{"formula": "Zr2NiSi", "sg": "Amm2, #38", "xc": "r²SCAN", "volume [Å³ per atom]": 17}
{"formula": "Mn2NiPdAl4", "sg": "Pmmm, #47", "case": "(001) biaxial strain, ε = +1.5%", "xc": "GGA-PBEsol", "volume [Å³ per atom]": 13}
{"formula": "Zr4Ir2Co", "sg": "R-3m", "xc": "r²SCAN", "volume [Å³ per atom]": 19}
{"formula": "Ta4Mo3Ir", "sg": "Pmmm, #47", "case": "(001) biaxial strain, ε = +2.4%", "xc": "PET-MAD-S 1.6 (machine-learned potential)", "volume [Å³ per atom]": 17}
{"formula": "FeCo2Ga3", "sg": "P4/mmm, #123", "xc": "GGA-PBEsol", "volume [Å³ per atom]": 11}
{"formula": "Hg3ZnSe3Te", "sg": "Pmm2, #25", "xc": "Stillinger-Weber (force field)", "volume [Å³ per atom]": 28}
{"formula": "In4NAs3", "sg": "P3m1, #156", "case": "ε_[0001] = +3%, uniaxial", "xc": "HSE", "volume [Å³ per atom]": 25}
{"formula": "Nb4V2Mo3", "sg": "P-3m1, #164", "xc": "PET-OMat-S (machine-learned potential)", "volume [Å³ per atom]": 16}
{"formula": "Nb2AlC MAX phase", "case": "ε_[11-20] = +1.2%, uniaxial", "xc": "PET-MAD-S 1.6 (machine-learned potential)", "volume [Å³ per atom]": 15}
{"formula": "GaAlNBi", "sg": "Pmn21, #31", "case": "(010) biaxial strain, ε = +3.6%", "xc": "rev-vdW-DF2", "volume [Å³ per atom]": 21}
{"formula": "MoAl5", "sg": "P6322", "xc": "PET-OMAD-S (machine-learned potential)", "volume [Å³ per atom]": 15, "measured": "volume 15.43 Å³/atom (diffraction)"}
{"formula": "TaS2", "sg": "Fmm2", "xc": "rVV10", "volume [Å³ per atom]": 20, "measured": "TaS2 (P63/mmc): volume 19.18 Å³/atom (diffraction)"}